Calculated properties

Calculations on zinc-blende mercury selenide [F-43m] (under biaxial strain of +4.5% in the (001) plane) with r²SCAN yield a volume of 30 Å³ per atom. When unstrained HgSe (F-43m) is measured, the volume is 28.07 Å³/atom (diffraction).
With PBE+D3(BJ), we obtain for chalcopyrite cadmium silicon arsenide (under biaxial strain of +3% in the (001) plane) an energy relative to the unstrained cell of 9.904 meV/atom and a mean in-plane stress, positive in tension of 2.106 GPa.
With MACE-MPA-0 (machine-learned potential), we obtain for Re3Pd5 [Pmm2] a lowest optical phonon at the zone centre (negative if imaginary) of 58.33 cm⁻¹.
With PBE, we obtain for ScAlB2N4 [Pm] (in the GaAlB2N4 lattice) a calculated band gap of 2.6 eV.